First-principles data

formula & space group & case & experiment & theory & remark & CBM depth below vacuum [eV] \\
\hline
SnGeO$_4$ (100) & P$\bar{4}$2$_1$m & 6.9 Å thin film & - & optB88-vdW & - & 6.47 \\
TaNbO5 & P21/m & (010) surface, 7.7 Å film & - & PBEsol & - & 4.12 \\
LiPO$_2$H$_2$ & C2/m & isolated sheet, 2-layer stack & - & HSE06@PBE & - & 0.67 \\
GaScN$_2$ (010) & Pmc2$_1$ & 11.8 Å thin film & - & PBE & - & 2.16 \\
Ga$_3$As$_2$Sb (100) & I$\bar{4}$m2 & 8.2 Å thin film & - & PBE & - & 3.79 \\
AlGaAsSb (11$\bar{2}$0) & P3m1 & 4.1 Å thin film & - & LDA & - & 3.99 \\
zinc-blende cadmium(II) sulfide (110) & - & 6.2 Å thin film & CdS (P63mc): electron affinity 4.8 eV (single crystal, photoemission) & PBE0@PBE & - & 3.47 \\
PtHfS$_4$ & P2/m & isolated sheet, 3-layer stack & - & HSE06@PBE & - & 4.95 \\
SnSSe & Pm & sheet, 2 layers & - & LDA & doubtful & 5.42 \\
Si$_2$N$_2$O (disilicon dinitride oxide) & - & (110) thin film, ~9 Å thick, outermost N replaced by As & - & LAK & - & 4.58 \\
wurtzite indium(III) nitride (11$\bar{2}$0) & P6$_3$mc & 7.1 Å thin film & InN (P63mc): electron affinity 5.8 eV & PBE & - & 4.83 \\
AlBN2 & R3m & (11-20) surface, 5.7 Å film & - & PBEsol & - & 2.71 \\
AgReO$_4$ (silver(I) perrhenate) & I4$_1$/a & (001) surface, 11.6 Å thin film & - & r²SCAN & - & 5.14 \\
ZnZrO$_3$ (zinc zirconate) & R3c & (11$\bar{2}$0) surface, 5.3 Å thin film & - & PBEsol & - & 3.68 \\
In$_2$SeS (100) & Pmn2$_1$ & 4.1 Å thin film & - & PBE & - & 4.46 \\
AlSb & F-43m & (110) surface, 13.2 Å film & electron affinity 3.6 eV ((110) face, photoelectric threshold minus the band gap) & HSE06@PBE & - & 3.87 \\
Cd$_3$SeTe$_2$ (010) & Imm2 & 20.2 Å thin film & - & r²SCAN & - & 4.28 \\
GeSi$_3$C$_3$Sn (11$\bar{2}$0) & P3m1 & 8.5 Å thin film & - & PBE & - & 4.24 \\
WSSe & - & isolated sheet & - & rSCAN & doubtful & 4.09 \\
BiSnSbTe$_4$ & - & isolated sheet & - & r²SCAN & doubtful & 4.26 \\
GaAs & - & (10-10) film, about 10 Å thick, with P for the outermost As & - & HSE06@PBE & - & 3.60 \\
Si$_2$GeN$_4$ (010) & P2$_1$/m & 7.4 Å thin film & - & PBE+D3(BJ) & - & 4.71 \\
BaBrI & - & isolated sheet & - & PBE+D3(BJ) & doubtful & 2.40 \\
SrBaO$_2$ & - & (11$\bar{2}$0) thin film, thickness ≈ 8 Å, indexed as {110} in the underlying cubic cell, Ca substituted for the outermost Ba & - & r²SCAN & - & 1.10 \\